DFT results

Calculations on K2CuIn3Se6 (space group C2/c) with r²SCAN yield a mean atomic volume of 29.4 Å3/atom. Experiment gives K2CuIn3Se6 (C2/c) a volume of 28.88 Å³/atom (293 K, diffraction).
Calculations on BaAl4Se7 (space group Pc) with HSE06 yield a mean atomic volume of 27.0 Å3/atom. When it is measured, the volume is 25.32 Å³/atom (93 K, diffraction).
Calculations on hexagonal IrSi₃ (space group P6₃mc, hexagonal) with revPBE+D3 yield a mean atomic volume of 14.7 Å3/atom. In experiments on it, the volume is 13.57 Å³/atom (diffraction).
With HSEsol, we obtain for YAH (YAlO₃) a mean atomic volume of 11.5 Å3/atom. When it is measured, the volume is 12.34 Å³/atom (diffraction).
With revPBE+D3, we obtain for orthorhombic PbBr₂ a mean atomic volume of 30.2 Å3/atom. Experiment gives PbBr2 (Pnma) a volume of 30.32 Å³/atom (diffraction).
Calculations on pyrite-type RhSe₂ with PBE0 yield a mean atomic volume of 18.1 Å3/atom. Measurements on it find a volume of 17.84 Å³/atom (diffraction).
Calculations on beta-NiAl with optB86b-vdW yield a mean atomic volume of 11.9 Å3/atom. As measured, it has a volume of 11.96 Å³/atom (diffraction).
Calculations on marcasite FeTe₂ (space group Pnnm, orthorhombic) with OFR2 yield a mean atomic volume of 20.7 Å3/atom. In experiments on it, the volume is 21.44 Å³/atom (diffraction).
Calculations on L21 Pd₂ZrSn with PBE0 yield a mean atomic volume of 17.8 Å3/atom.
Calculations on lawrencite (FeCl₂) with vdW-DF2 yield a mean atomic volume of 22.9 Å3/atom. When it is measured, the volume is 21.91 Å³/atom (diffraction).
Calculations on RuO2 (space group Pa-3) with HSE06 yield a mean atomic volume of 9.5 Å3/atom. Experimentally, RuO2 (P42/mnm) has a volume of 10.46 Å³/atom (diffraction).
Calculations on Tl6SeI4 (space group P4/mnc) with revTPSS yield a mean atomic volume of 37.8 Å3/atom. In the lab, it shows a volume of 37.04 Å³/atom (diffraction).
Calculations on tetragonal LiYF₄ (space group I4₁/a, tetragonal) with HSEsol yield a mean atomic volume of 11.7 Å3/atom. In the lab, it shows a volume of 11.93 Å³/atom (diffraction).
Calculations on tetragonal HfAg (space group P4/nmm, tetragonal) with HSE06 yield a mean atomic volume of 19.6 Å3/atom.
Calculations on tetragonal Tl₂CdSnSe₄ (space group I4̄2m, tetragonal) with OFR2 yield a mean atomic volume of 27.5 Å3/atom.
Calculations on monoclinic CuNb₃O₈ (space group P2₁/c, monoclinic) with PBE+D3 yield a mean atomic volume of 11.6 Å3/atom. In the lab, CuNb3O8 (P21/c) shows a volume of 11.67 Å³/atom (diffraction).
With rev-vdW-DF2, we obtain for thenardite-type Cd₂SiO₄ a mean atomic volume of 12.7 Å3/atom.
With vdW-DF3-opt2, we obtain for L21 Pd₂TiSn a mean atomic volume of 16.5 Å3/atom.
Calculations on orthorhombic NbNi₃ (space group Pmmn, orthorhombic) with PBE yield a mean atomic volume of 12.4 Å3/atom. In experiments on it, the volume is 12.44 Å³/atom (diffraction).
Calculations on orthorhombic CsGeB₃O₇ (space group Pna2₁, orthorhombic) with rVV10 yield a mean atomic volume of 13.8 Å3/atom. In experiments on it, the volume is 13.69 Å³/atom (293 K, diffraction).
Calculations on cubic LiZnN (space group F4̄3m, cubic) with optB88-vdW yield a mean atomic volume of 9.8 Å3/atom. Experiment gives it a volume of 9.67 Å³/atom (diffraction).
Calculations on C15 NbCr₂ (space group Fd3̄m, cubic) with SCAN yield a mean atomic volume of 13.7 Å3/atom. In experiments on it, the volume is 14.13 Å³/atom (diffraction).
With BLYP, we obtain for monoclinic K₂EuSiSe₅ (space group P2₁/c, monoclinic) a mean atomic volume of 32.2 Å3/atom. Experimentally, it has a volume of 28.44 Å³/atom (171 K, diffraction).
With B3LYP, we obtain for triclinic Tl₄Nb₂S₁₁ (space group P1̄, triclinic) a mean atomic volume of 31.3 Å3/atom. In experiments on it, the volume is 25.44 Å³/atom (diffraction).